1. C7H6Bi2 (P21): LDA calculated band gap 1.22 eV
2. PdNi2BiIn6 (Pm): SevenNet-0 (machine-learned potential) formation energy -0.15 eV per atom
3. ZrCrAs (Pnma): HISS volume 17.2 Å³ per atom
4. RuIrCo$_{4}$ (#12): SevenNet-l3i5 (machine-learned potential) lowest optical phonon at the zone centre (negative if imaginary) -101.6 cm⁻¹
5. Sn2SeTe, sheet: LDA hole mass (harmonic mean over directions) 0.195 m_e
6. GaSeS (P1): rev-vdW-DF2 calculated band gap 0.74 eV
7. CoNi$_{3}$Al$_{4}$ (#123): PBEsol lowest optical phonon at the zone centre (negative if imaginary) 143.9 cm⁻¹
8. CoRu$_{2}$Ni (#123): LDA density of states within about 0.2 eV of the Fermi level 1.453 states/eV per atom, mean Fermi velocity 3.079 10⁵ m/s, spin polarisation near the Fermi level -4.23 %, largest spin moment on one atom 0.622 μB
9. CoCuAl (P3m1): LDA magnetic moment 0.46 μB per atom
10. Mg$_{4}$Ir$_{3}$RhPt$_{4}$Zn$_{4}$ (#215): r²SCAN formation energy -0.56 eV per atom
11. LaBiCu2O4 (P-3m1): GAM hole mass (harmonic mean over directions) 2.504 m_e, shear modulus (Hill average) 25.26 GPa, Young's modulus (Hill average) 69.28 GPa, elastic constant C11 132.0 GPa, elastic constant C12 55.49 GPa
12. Zn2GaSn (Pmma): HISS (remark: doubtful) density of states within about 0.2 eV of the Fermi level 0.266 states/eV per atom
13. Ti$_{2}$MnPt$_{2}$CoAl$_{2}$ (#115): N12 density of states within about 0.2 eV of the Fermi level 0.651 states/eV per atom, spin polarisation near the Fermi level -17.73 %, largest spin moment on one atom 0.912 μB
14. rhenium ditelluride (#187): r2SCAN+rVV10 density of states within about 0.2 eV of the Fermi level 0.694 states/eV per atom
15. C$_{10}$H$_{4}$F$_{3}$NO$_{2}$S (#14): r2SCAN+D3(BJ) (remark: doubtful) hole mass (harmonic mean over directions) 5.069 m_e
16. Co$_{2}$Cu (#164): r²SCAN calculated band gap 0.00 eV
17. SeO2 (Pmc21), -1.5% biaxial strain in the (100) plane: TASK onset of strong absorption (10 per μm) 5.111 eV, reflectance at 589 nm 10.54 %, refractive index at 589 nm 1.961, extinction coefficient at 589 nm 0.000, refractive index at 193 nm 2.231, extinction coefficient at 193 nm 1.082; vs measured: unstrained SeO2 (P42/mbc): refractive index = 1.76 (at 589 nm)
18. MoPt2Se5Te (Cm), -0.75% uniaxial strain along [010]: optPBE-vdW energy relative to the unstrained cell 0.426 meV/atom, uniaxial stress, positive in tension -0.708 GPa
19. Ag2CdSnSe4 (Ama2): PET-OMat-S (machine-learned potential) formation energy -0.28 eV per atom; vs measured: Ag2CdSnSe4 (orthorhombic, Cmc21): formation enthalpy = -300.8 kJ/mol (298 K, EMF)
20. Zr$_{2}$S$_{3}$ (#12), -0.75% uniaxial strain along [100]: PBEsol density of states within about 0.2 eV of the Fermi level 0.439 states/eV per atom, energy relative to the unstrained cell 0.406 meV/atom, uniaxial stress, positive in tension -0.921 GPa
21. zinc-blende beryllium telluride: HSE06 calculated band gap 2.66 eV; vs measured: band gap = 2.7 eV (zincblende)
22. CeNiAl (#189): PBEsol (remark: doubtful: the average over energy may be far from the value at the Fermi level itself, and can even change the other way) density of states within about 0.2 eV of the Fermi level 1.183 states/eV per atom
23. W$_{2}$Mo$_{5}$Co (#47): HSE06 calculated band gap 0.00 eV
24. Dy2BiO2 (I4/mmm): WC magnetic moment 1.96 μB per atom
25. SrAgAl3Ga3 (P4mm), -1% biaxial strain in the (100) plane: r²SCAN energy relative to the unstrained cell 1.591 meV/atom, mean in-plane stress, positive in tension -1.342 GPa
26. CaAuBi (#129): PBEsol (remark: without LO-TO splitting) highest zone-center phonon 169 cm⁻¹
27. Lu$_{3}$CuSiSe$_{7}$ (#173), on the lattice of La3CuSiSe7: r²SCAN (remark: doubtful) electron effective mass 0.44 electron masses
28. Cu$_{2}$CdSiSe$_{3}$Te (#8), at 0.5 GPa: r2SCAN0 calculated band gap 2.28 eV
29. Ba$_{3}$Al$_{2}$In$_{4}$ (#12), at 6 GPa: PBEsol density of states within about 0.2 eV of the Fermi level 0.491 states/eV per atom
30. NaZn$_{2}$AlSe$_{4}$ (#40): PBEsol volume 24.4 Å³ per atom
31. Co$_{4}$CuIn$_{5}$ (#123): PET-OMat-S (machine-learned potential) elastic constant C44 59.85 GPa, Poisson's ratio (Hill average) 0.340, longitudinal speed of sound in a polycrystal 4.137 km/s, transverse speed of sound in a polycrystal 2.036 km/s, elastic Debye temperature 272.1 K
32. lithium hexafluorohafnate (#162), at 6 GPa: HSE06 calculated band gap 10.02 eV